First-principles data

## Sc$_4$GaN$_5$ (No. 139)
PET-MAD-S 1.6+D3(BJ) (machine-learned potential) results
remark: without LO-TO splitting
top zone-centre optical mode: 710 cm-1

## Bi$_2$InGaO$_6$ (No. 187)
SevenNet-0+D3(BJ) (machine-learned potential) results
remark: without LO-TO splitting
top zone-centre optical mode: 609 cm-1

## Al2SeS, sheet
GGA-PBEsol results
remark: without LO-TO splitting
top zone-centre optical mode: 475 cm-1

## Li$_2$NiFeO$_4$ (No. 119)
MACE-MPA-0 (machine-learned potential) results
remark: without LO-TO splitting
top zone-centre optical mode: 436 cm-1

## wurtzite SiGe (P63mc)
GGA-PBE results
remark: without LO-TO splitting
top zone-centre optical mode: 396 cm-1
experiment: Si0.5Ge0.5 (diamond-type random alloy, Fd-3m): highest zone-centre phonon = 490 cm⁻¹ (film, 300 K, Raman scattering)

## PdFe (No. 221)
r²SCAN results
remark: not the ground state; without LO-TO splitting
top zone-centre optical mode: 180 cm-1

## WSeTe, ultrathin sheet, +1.5% equibiaxial in-plane strain
GGA-PBE results
remark: without LO-TO splitting
top zone-centre optical mode: 269 cm-1

## L10 PtZn (No. 123), pressure: 6 GPa
CHGNet 0.3.0 (machine-learned potential) results
remark: doubtful: it relaxed to a cell whose proportions differ from the given one's by over 8%; without LO-TO splitting
top zone-centre optical mode: 163 cm-1

## Fe6AuSn4 (R-3m)
PET-OMat-S (machine-learned potential) results
remark: without LO-TO splitting
top zone-centre optical mode: 241 cm-1

## CeOTe (No. 216)
LDA results
remark: without LO-TO splitting
top zone-centre optical mode: 193 cm-1

## yttrium niobate (No. 14)
SevenNet-l3i5 (machine-learned potential) results
remark: without LO-TO splitting
top zone-centre optical mode: 776 cm-1
experiment: YNbO4 (M fergusonite (monoclinic), C2/c): highest zone-centre phonon = 832 cm⁻¹ (Raman-active modes only, Raman spectroscopy)

## zinc-blende silicon carbide, -2% isotropic strain within the (001) plane
GGA-PBE results
remark: without LO-TO splitting
top zone-centre optical mode: 803 cm-1
experiment: unstrained SiC (3C (zinc blende), F-43m): highest zone-centre phonon = 797.5 cm⁻¹ (292 K, FTIR reflectance)

## Hf$_2$Zr$_3$N$_5$ (No. 12)
PET-OMat-S (machine-learned potential) results
remark: without LO-TO splitting
top zone-centre optical mode: 498 cm-1

## B2 ScCd (No. 221)
PET-OMat-S (machine-learned potential) results
remark: without LO-TO splitting
top zone-centre optical mode: 166 cm-1

## Rb$_3$TaSe$_4$ (No. 121)
PET-OMat-S (machine-learned potential) results
remark: without LO-TO splitting
top zone-centre optical mode: 265 cm-1

## ZrGeO4 (I-4m2), at 6 GPa
SevenNet-0+D3(BJ) (machine-learned potential) results
remark: without LO-TO splitting
top zone-centre optical mode: 742 cm-1
experiment: ZrGeO4 (I41/a) at ambient pressure: highest zone-centre phonon = 802 cm⁻¹ (powder, Raman spectroscopy)

## ScNbH$_2$ (No. 47), +2.4% [100] uniaxial strain, lateral dimensions fixed
GGA-PBE results
remark: without LO-TO splitting
top zone-centre optical mode: 1371 cm-1

## HfTiSe4 (I41/amd)
MACE-MPA-0+D3(BJ) (machine-learned potential) results
remark: without LO-TO splitting
top zone-centre optical mode: 296 cm-1

## Ti$_2$RuFeO$_6$ (No. 146)
CHGNet 0.3.0 (machine-learned potential) results
remark: without LO-TO splitting
top zone-centre optical mode: 466 cm-1

## Pt3Pd2Ni3Si4 (Pm)
MACE-MPA-0 (machine-learned potential) results
remark: without LO-TO splitting
top zone-centre optical mode: 410 cm-1

## Cd$_4$S$_3$Se (No. 156), -1.5% isotropic strain within the (0001) plane
GGA-PBE results
remark: without LO-TO splitting
top zone-centre optical mode: 284 cm-1

## cubic Laves phase CaPd$_2$
SevenNet-l3i5 (machine-learned potential) results
remark: without LO-TO splitting
top zone-centre optical mode: 235 cm-1

## CaMn$_2$S$_3$ (No. 164)
PET-OMat-S (machine-learned potential) results
remark: without LO-TO splitting
top zone-centre optical mode: 302 cm-1

## YSc4N5 (I4/mmm)
r²SCAN results
remark: without LO-TO splitting
top zone-centre optical mode: 664 cm-1

## In3P2Sb (Imm2)
GGA-PBEsol results
remark: without LO-TO splitting
top zone-centre optical mode: 315 cm-1
experiment: In3P2Sb (alloy, F-43m): highest zone-centre phonon = 295 cm⁻¹ (film, room-temperature Raman scattering)

## Nb$_2$SiC (No. 123)
PET-OMAD-S (machine-learned potential) results
remark: without LO-TO splitting
top zone-centre optical mode: 499 cm-1

## InGaSe2 (R3m)
rev-vdW-DF2 results
remark: without LO-TO splitting
top zone-centre optical mode: 258 cm-1

## ZrO2 (P42/nmc), +2% uniaxial strain along [001], other dimensions held
GGA-PBEsol results
remark: without LO-TO splitting
top zone-centre optical mode: 634 cm-1
experiment: unstrained ZrO2 (tetragonal, P42/nmc): highest zone-centre phonon = 648 cm⁻¹ (powder, Raman spectroscopy)

## L12 Cu$_3$Ag (No. 221)
r²SCAN results
remark: without LO-TO splitting
top zone-centre optical mode: 229 cm-1

## CuAgCl$_2$ (No. 115), pressure: 4 GPa
PBE+D4 results
remark: without LO-TO splitting
top zone-centre optical mode: 281 cm-1

## Na$_2$Be$_2$O$_3$ (No. 14), shear strain of +2.25% between the [001] and [010] directions
r²SCAN results
remark: without LO-TO splitting
top zone-centre optical mode: 842 cm-1

## Rb$_2$Cu$_2$SeTe (No. 99)
PET-OMAD-S (machine-learned potential) results
remark: without LO-TO splitting
top zone-centre optical mode: 148 cm-1